Simulation summary

With DFT-r2SCAN, we obtain for GaAuO<sub>2</sub> in R-3m, #166 (calculated at 300 K) a phonon thermal conductivity (κ<sub>ph</sub>) of 23 W/(m K), a k<sub>L</sub> (no isotope scattering) of 23 W/(m K), a κ<sub>ph</sub> with boundary scattering for 100 nm grains of 13 W/(m K), a phonon thermal diffusivity D<sub>ph</sub> of 8.4 mm²/s, a heat capacity at constant volume (C<sub>v</sub>) of 2.74 MJ/(m³ K) and a heat-capacity-weighted anharmonic linewidth-to-frequency ratio in percent of 1.4.
With DFT-r2SCAN, we obtain for CaIn2O4 in Cmcm (at 600 K) a phonon thermal conductivity (κ<sub>ph</sub>) of 3.4 W/(m K), a k<sub>L</sub> (no isotope scattering) of 3.4 W/(m K), a κ<sub>ph</sub> with boundary scattering for 100 nm grains of 2.8 W/(m K), a phonon thermal diffusivity D<sub>ph</sub> of 1.1 mm²/s, a heat capacity at constant volume (C<sub>v</sub>) of 3.10 MJ/(m³ K) and a heat-capacity-weighted anharmonic linewidth-to-frequency ratio in percent of 5.6.
With DFT-r2SCAN, we obtain for GaNa<sub>2</sub>KO<sub>3</sub> in Pnma, #62 (calculated at 300 K) a lattice contribution to the thermal conductivity parallel to a of 1.6 W/(m K), a lattice thermal conductivity along the b axis of 2.3 W/(m K) and a c-axis lattice thermal conductivity of 1.4 W/(m K).
Calculations on Mo2O5 in Pmmn (at 300 K) with r2SCAN+U+rVV10 yield a phonon thermal conductivity (κ<sub>ph</sub>) of 11 W/(m K), a k<sub>L</sub> (no isotope scattering) of 11 W/(m K), a κ<sub>ph</sub> with boundary scattering for 100 nm grains of 6.9 W/(m K), a phonon thermal diffusivity D<sub>ph</sub> of 4.8 mm²/s, a heat capacity at constant volume (C<sub>v</sub>) of 2.24 MJ/(m³ K) and a heat-capacity-weighted anharmonic linewidth-to-frequency ratio in percent of 1.3.
With DFT-r2SCAN, we obtain for HfCaS<sub>3</sub> in Pnma, #62 (calculated at 300 K) a phonon thermal conductivity (κ<sub>ph</sub>) of 2.4 W/(m K), a k<sub>L</sub> (no isotope scattering) of 2.4 W/(m K), a κ<sub>ph</sub> with boundary scattering for 100 nm grains of 1.7 W/(m K), a phonon thermal diffusivity D<sub>ph</sub> of 1.4 mm²/s, a heat capacity at constant volume (C<sub>v</sub>) of 1.74 MJ/(m³ K) and a heat-capacity-weighted anharmonic linewidth-to-frequency ratio in percent of 2.6.
Calculations on Li5TaO5 in C2/m (at 300 K) with DFT-r2SCAN yield a lattice contribution to the thermal conductivity parallel to a of 3.8 W/(m K), a lattice thermal conductivity along the b axis of 7.7 W/(m K) and a c-axis lattice thermal conductivity of 3.8 W/(m K).
Calculations on WTa<sub>2</sub>Ba<sub>4</sub>O<sub>12</sub> in R3m, #160 (calculated at 300 K) with DFT-r2SCAN yield a phonon thermal conductivity (κ<sub>ph</sub>) of 3.0 W/(m K), a k<sub>L</sub> (no isotope scattering) of 3.0 W/(m K), a κ<sub>ph</sub> with boundary scattering for 100 nm grains of 2.4 W/(m K), a phonon thermal diffusivity D<sub>ph</sub> of 1.3 mm²/s, a heat capacity at constant volume (C<sub>v</sub>) of 2.33 MJ/(m³ K) and a heat-capacity-weighted anharmonic linewidth-to-frequency ratio in percent of 2.4.
With r2SCAN+rVV10, we obtain for Al<sub>2</sub>CaBa<sub>2</sub>As<sub>4</sub> in C2/m, #12 (calculated at 600 K) a phonon thermal conductivity (κ<sub>ph</sub>) of 1.4 W/(m K), a k<sub>L</sub> (no isotope scattering) of 1.4 W/(m K), a κ<sub>ph</sub> with boundary scattering for 100 nm grains of 1.1 W/(m K), a phonon thermal diffusivity D<sub>ph</sub> of 0.92 mm²/s, a heat capacity at constant volume (C<sub>v</sub>) of 1.53 MJ/(m³ K) and a heat-capacity-weighted anharmonic linewidth-to-frequency ratio in percent of 3.1.
Calculations on Zr<sub>3</sub>Gd<sub>4</sub>O<sub>12</sub> in P-1, #2 (calculated at 600 K) with DFT-r2SCAN yield a phonon thermal conductivity (κ<sub>ph</sub>) of 1.8 W/(m K), a k<sub>L</sub> (no isotope scattering) of 1.8 W/(m K), a κ<sub>ph</sub> with boundary scattering for 100 nm grains of 1.6 W/(m K), a phonon thermal diffusivity D<sub>ph</sub> of 0.63 mm²/s, a heat capacity at constant volume (C<sub>v</sub>) of 2.87 MJ/(m³ K) and a heat-capacity-weighted anharmonic linewidth-to-frequency ratio in percent of 6.6.
Calculations on CaGeS<sub>2</sub> in Pmc2<sub>1</sub>, #26 (calculated at 300 K) with DFT-r2SCAN yield a phonon thermal conductivity (κ<sub>ph</sub>) of 2.5 W/(m K), a k<sub>L</sub> (no isotope scattering) of 2.5 W/(m K), a κ<sub>ph</sub> with boundary scattering for 100 nm grains of 2.1 W/(m K), a phonon thermal diffusivity D<sub>ph</sub> of 1.4 mm²/s, a heat capacity at constant volume (C<sub>v</sub>) of 1.82 MJ/(m³ K) and a heat-capacity-weighted anharmonic linewidth-to-frequency ratio in percent of 3.0.
Calculations on Chevrel-phase Mo<sub>3</sub>S<sub>4</sub> (calculated at 300 K) with DFT-r2SCAN yield a lattice contribution to the thermal conductivity parallel to a of 5.6 W/(m K), a lattice thermal conductivity along the b axis of 5.6 W/(m K) and a c-axis lattice thermal conductivity of 5.7 W/(m K).
Calculations on Ti2VO6 in Pnnm (at 300 K) with r2SCAN+U yield a phonon thermal conductivity (κ<sub>ph</sub>) of 5.2 W/(m K), a k<sub>L</sub> (no isotope scattering) of 5.2 W/(m K), a κ<sub>ph</sub> with boundary scattering for 100 nm grains of 3.8 W/(m K), a phonon thermal diffusivity D<sub>ph</sub> of 1.8 mm²/s, a heat capacity at constant volume (C<sub>v</sub>) of 2.81 MJ/(m³ K) and a heat-capacity-weighted anharmonic linewidth-to-frequency ratio in percent of 4.4.
Calculations on Ca2ScSbO6 in P21/c (at 600 K) with DFT-r2SCAN yield a lattice contribution to the thermal conductivity parallel to a of 3.5 W/(m K), a lattice thermal conductivity along the b axis of 3.5 W/(m K) and a c-axis lattice thermal conductivity of 3.6 W/(m K).
With r2SCAN+rVV10, we obtain for Ga<sub>2</sub>Mn<sub>2</sub>S<sub>5</sub> in P-3m1, #164 (calculated at 300 K) a phonon thermal conductivity (κ<sub>ph</sub>) of 4.8 W/(m K), a k<sub>L</sub> (no isotope scattering) of 4.9 W/(m K), a κ<sub>ph</sub> with boundary scattering for 100 nm grains of 3.1 W/(m K), a phonon thermal diffusivity D<sub>ph</sub> of 2.5 mm²/s, a heat capacity at constant volume (C<sub>v</sub>) of 1.90 MJ/(m³ K) and a heat-capacity-weighted anharmonic linewidth-to-frequency ratio in percent of 3.5.
With r2SCAN+rVV10, we obtain for HgBeTe2 in Cm (at 300 K) a phonon thermal conductivity (κ<sub>ph</sub>) of 1.6 W/(m K), a k<sub>L</sub> (no isotope scattering) of 1.6 W/(m K), a κ<sub>ph</sub> with boundary scattering for 100 nm grains of 1.0 W/(m K), a phonon thermal diffusivity D<sub>ph</sub> of 1.2 mm²/s, a heat capacity at constant volume (C<sub>v</sub>) of 1.36 MJ/(m³ K) and a heat-capacity-weighted anharmonic linewidth-to-frequency ratio in percent of 3.0.
Calculations on AuAsS in Pca2<sub>1</sub>, #29 (calculated at 600 K) with r2SCAN+rVV10 yield a phonon thermal conductivity (κ<sub>ph</sub>) of 5.8 W/(m K), a k<sub>L</sub> (no isotope scattering) of 5.8 W/(m K), a κ<sub>ph</sub> with boundary scattering for 100 nm grains of 3.6 W/(m K), a phonon thermal diffusivity D<sub>ph</sub> of 3.1 mm²/s, a heat capacity at constant volume (C<sub>v</sub>) of 1.86 MJ/(m³ K) and a heat-capacity-weighted anharmonic linewidth-to-frequency ratio in percent of 2.1.
With DFT-r2SCAN, we obtain for B19 AuTi martensite (calculated at 600 K) (remark: metallic, and in good metals electrons carry most of the heat; the lattice part leaves out scattering by electrons, so may be too high) a lattice contribution to the thermal conductivity parallel to a of 2.7 W/(m K), a lattice thermal conductivity along the b axis of 2.9 W/(m K) and a c-axis lattice thermal conductivity of 1.9 W/(m K).
Calculations on GaScCaS<sub>4</sub> in Imma, #74 (calculated at 600 K) with DFT-r2SCAN yield a lattice contribution to the thermal conductivity parallel to a of 3.5 W/(m K), a lattice thermal conductivity along the b axis of 3.9 W/(m K) and a c-axis lattice thermal conductivity of 3.9 W/(m K).
Calculations on RhScMgO<sub>4</sub> in Imma, #74 (calculated at 300 K) with DFT-r2SCAN yield a phonon thermal conductivity (κ<sub>ph</sub>) of 37 W/(m K), a k<sub>L</sub> (no isotope scattering) of 37 W/(m K), a κ<sub>ph</sub> with boundary scattering for 100 nm grains of 15 W/(m K), a phonon thermal diffusivity D<sub>ph</sub> of 14 mm²/s, a heat capacity at constant volume (C<sub>v</sub>) of 2.70 MJ/(m³ K) and a heat-capacity-weighted anharmonic linewidth-to-frequency ratio in percent of 0.79.
Calculations on Cd<sub>5</sub>HgO<sub>6</sub> in C2/m, #12 (calculated at 300 K) with DFT-r2SCAN yield a phonon thermal conductivity (κ<sub>ph</sub>) of 4.0 W/(m K), a k<sub>L</sub> (no isotope scattering) of 4.1 W/(m K), a κ<sub>ph</sub> with boundary scattering for 100 nm grains of 2.9 W/(m K), a phonon thermal diffusivity D<sub>ph</sub> of 1.4 mm²/s, a heat capacity at constant volume (C<sub>v</sub>) of 2.81 MJ/(m³ K) and a heat-capacity-weighted anharmonic linewidth-to-frequency ratio in percent of 7.7.
With r2SCAN+rVV10, we obtain for BiSb<sub>3</sub>Te<sub>6</sub> in R3m, #160 (calculated at 300 K) a phonon thermal conductivity (κ<sub>ph</sub>) of 1.3 W/(m K), a k<sub>L</sub> (no isotope scattering) of 1.3 W/(m K), a κ<sub>ph</sub> with boundary scattering for 100 nm grains of 1.0 W/(m K), a phonon thermal diffusivity D<sub>ph</sub> of 1.0 mm²/s, a heat capacity at constant volume (C<sub>v</sub>) of 1.22 MJ/(m³ K) and a heat-capacity-weighted anharmonic linewidth-to-frequency ratio in percent of 3.3. As measured, Bi0.5Sb1.5Te3 (alloy, R-3m) has a thermal conductivity of 1 W/(m K) (300 K, less the electrons' part).
With r2SCAN+rVV10, we obtain for BeHg<sub>2</sub>Te<sub>3</sub> in Cmc2<sub>1</sub>, #36 (calculated at 300 K) a phonon thermal conductivity (κ<sub>ph</sub>) of 0.72 W/(m K), a k<sub>L</sub> (no isotope scattering) of 0.72 W/(m K), a κ<sub>ph</sub> with boundary scattering for 100 nm grains of 0.45 W/(m K), a phonon thermal diffusivity D<sub>ph</sub> of 0.55 mm²/s, a heat capacity at constant volume (C<sub>v</sub>) of 1.30 MJ/(m³ K) and a heat-capacity-weighted anharmonic linewidth-to-frequency ratio in percent of 4.6.
With r2SCAN+U, we obtain for SnZrNi<sub>2</sub>O<sub>6</sub> in R3, #146 (calculated at 300 K) a phonon thermal conductivity (κ<sub>ph</sub>) of 13 W/(m K), a k<sub>L</sub> (no isotope scattering) of 13 W/(m K), a κ<sub>ph</sub> with boundary scattering for 100 nm grains of 6.9 W/(m K), a phonon thermal diffusivity D<sub>ph</sub> of 4.6 mm²/s, a heat capacity at constant volume (C<sub>v</sub>) of 2.87 MJ/(m³ K) and a heat-capacity-weighted anharmonic linewidth-to-frequency ratio in percent of 1.6.
With DFT-r2SCAN, we obtain for Y<sub>3</sub>La<sub>5</sub>O<sub>12</sub> in I2<sub>1</sub>2<sub>1</sub>2<sub>1</sub>, #24 (calculated at 600 K) a phonon thermal conductivity (κ<sub>ph</sub>) of 3.0 W/(m K), a k<sub>L</sub> (no isotope scattering) of 3.0 W/(m K), a κ<sub>ph</sub> with boundary scattering for 100 nm grains of 2.2 W/(m K), a phonon thermal diffusivity D<sub>ph</sub> of 1.3 mm²/s, a heat capacity at constant volume (C<sub>v</sub>) of 2.32 MJ/(m³ K) and a heat-capacity-weighted anharmonic linewidth-to-frequency ratio in percent of 4.8.